Calculated properties

hexagonal As<sub>2</sub>Ta (space group P6<sub>2</sub>22), 10 GPa by DFT (PBEsol) → cell volume per atom 15 Å³/atom
tetragonal Au<sub>2</sub>NbZn<sub>3</sub> (space group P4/mmm) by r2SCAN+rVV10 → cell volume per atom 16 Å³/atom
orthorhombic AuLaO<sub>3</sub> (space group Ama2) by revPBE0 → cell volume per atom 15 Å³/atom; vs experiment: AuLaO3 (Pbcm): volume = 15.02 Å³/atom (diffraction)
monoclinic AgInTi<sub>2</sub>Zr<sub>4</sub> (space group Pm) by DFT (r2SCAN) → cell volume per atom 20 Å³/atom
monoclinic Au<sub>2</sub>C<sub>2</sub>N<sub>2</sub>OS (space group Pm) by PET-OMat-S+D3(BJ) (machine-learned potential) → cell volume per atom 18 Å³/atom
triclinic ordered NbOI<sub>0.5</sub>Br<sub>1.5</sub> (space group P1) by HSE06+D3(BJ) → cell volume per atom 23 Å³/atom
LuAl (space group Pm-3m), +0.8% uniaxial strain along [001] by optB86b-vdW → cell volume per atom 21 Å³/atom
InGa4P3As2 (space group I-4m2) by hybrid DFT (HSE06) → cell volume per atom 22 Å³/atom
tetragonal CaCu<sub>2</sub>O<sub>4</sub> (space group I4<sub>1</sub>/a) by r2SCAN+D3(BJ) → cell volume per atom 11 Å³/atom
tetragonal LaN<sub>4</sub>Sc<sub>3</sub> (space group P4/mmm) by PET-OMAD-S (machine-learned potential) → cell volume per atom 13 Å³/atom
orthorhombic At<sub>2</sub>Pb (space group Cmc2<sub>1</sub>) by rVV10 → cell volume per atom 45 Å³/atom
cubic GeO (space group P2<sub>1</sub>3) by DFT (LDA) → cell volume per atom 14 Å³/atom
hexagonal Ag<sub>3</sub>MoRu<sub>3</sub>Ta (space group P-6m2) by OFR2 → cell volume per atom 15 Å³/atom
orthorhombic Rh<sub>2</sub>TaZn (space group Pmmm) by r2SCAN+SOC → cell volume per atom 15 Å³/atom
hexagonal CSi (space group P-6m2), uniaxially strained by +1% along [11-20] by vdW-DF3-opt1 → cell volume per atom 14 Å³/atom; vs experiment: unstrained CSi (24-layer polytype, R3m): volume = 10.37 Å³/atom (diffraction)
CsCl-type CuSc by DFT (LDA) → cell volume per atom 16 Å³/atom; vs experiment: volume = 17.26 Å³/atom (diffraction)
hexagonal NaPRb<sub>2</sub> (space group P6<sub>3</sub>/mmc) by DFT (PBEsol) → cell volume per atom 33 Å³/atom
orthorhombic ordered TiNbSe<sub>0.5</sub>S<sub>0.5</sub> (space group Imma) by r2SCAN+D3(BJ) → cell volume per atom 18 Å³/atom
rhombohedral ordered Mg<sub>0.4</sub>Cd<sub>0.2</sub>Zn<sub>0.4</sub>Te (space group R3m) by PET-OMat-S (machine-learned potential) → cell volume per atom 33 Å³/atom
tetragonal Bi<sub>2</sub>O<sub>2</sub>Te (space group I4/mmm), uniaxially strained by +1% along [001] by DFT (PBEsol) → cell volume per atom 20 Å³/atom
monoclinic H<sub>3</sub>RbSi (space group P2<sub>1</sub>/m) by DFT (PBEsol) → cell volume per atom 17 Å³/atom
TiCu3S4 (space group I-42m) by hybrid DFT (HSE06) → cell volume per atom 19 Å³/atom
triclinic Cd<sub>3</sub>Cs<sub>2</sub>S<sub>8</sub>Zr<sub>2</sub> (space group P-1) by r2SCAN+rVV10 → cell volume per atom 29 Å³/atom
tetragonal ScSnTe (space group P4/nmm), +0.5% isotropic strain within the (001) plane by DFT (PBEsol) → cell volume per atom 24 Å³/atom
monoclinic Ge<sub>2</sub>NbTi (space group P2/m) by DFT (r2SCAN) → cell volume per atom 16 Å³/atom
tetragonal CdGa<sub>2</sub>O<sub>4</sub> (space group P-42m) by DFT (PBEsol) → cell volume per atom 14 Å³/atom
cubic NbSnTi<sub>2</sub> (space group Fm-3m) by DFT (LDA) → cell volume per atom 17 Å³/atom
orthorhombic CoHfNiZr (space group Amm2), -1% isotropic strain within the (001) plane by hybrid DFT (HSE06) → cell volume per atom 16 Å³/atom
TaNbCo3Cu (space group R3m) by rev-vdW-DF2 → cell volume per atom 13 Å³/atom
orthorhombic Cu<sub>3</sub>Sc<sub>2</sub>Ti (space group Cmmm) by MACE-MPA-0 (machine-learned potential) → cell volume per atom 16 Å³/atom
P2Se (space group P21/m), +0.75% biaxial strain in the (001) plane by HSE06+D3(BJ) → cell volume per atom 20 Å³/atom
hexagonal CCsFO<sub>3</sub>Sr (space group P-6m2) by hybrid DFT (HSE06) → cell volume per atom 18 Å³/atom